La2NbAsO8 (I-4m2) by MACE-MPA-0 (machine-learned potential) => volume per atom 16 Å³ per atom
Cs2MoOF5 (I4mm), -1.2% biaxial strain in the (001) plane by r²SCAN => volume per atom 21 Å³ per atom
cubic gallium(III) nitride, +3% (110) biaxial strain by Stillinger-Weber (force field) => volume per atom 12 Å³ per atom [experiment: unstrained GaN (P63mc): volume 11.52 Å³/atom (diffraction)]
Rb3AuSeS (R3c) by PET-OMAD-S (machine-learned potential) => volume per atom 36 Å³ per atom
RhAl4 (R-3m) by PBEsol => volume per atom 15 Å³ per atom
ScZrRh2 (P4/mmm) by PBEsol => volume per atom 17 Å³ per atom
SrCuO6I (P312), -0.75% uniaxial strain along [1-100] by PBEsol => volume per atom 14 Å³ per atom
In2BiSbSe4 (P2/m), -0.8% (001) biaxial strain by PBEsol => volume per atom 27 Å³ per atom
KB3S5 (P1), [010] axis strained uniaxially by +2.4% by MACE-MPA-0 (machine-learned potential) => volume per atom 22 Å³ per atom
BaCaAsF (P4/nmm) by PBEsol => volume per atom 26 Å³ per atom
Zn2Si (Fm-3m), -2% (001) biaxial strain by OFR2 => volume per atom 16 Å³ per atom
PbTi2SnO6 (Amm2), +3.6% (001) biaxial strain by LDA => volume per atom 12 Å³ per atom
LiH (R3m), -3% biaxial strain in the (0001) plane by PET-MAD-S 1.6 (machine-learned potential) => volume per atom 8 Å³ per atom [experiment: unstrained LiH (Fm-3m): volume 8.16 Å³/atom (diffraction)]
C15 Laves phase BaPd2 by OFR2 => volume per atom 21 Å³ per atom
SrCaY2Au4Zn4 (C2/m) by HSE06 => volume per atom 23 Å³ per atom
CdGa2GeAs4 (I-42m) by PBE0-1/3 => volume per atom 24 Å³ per atom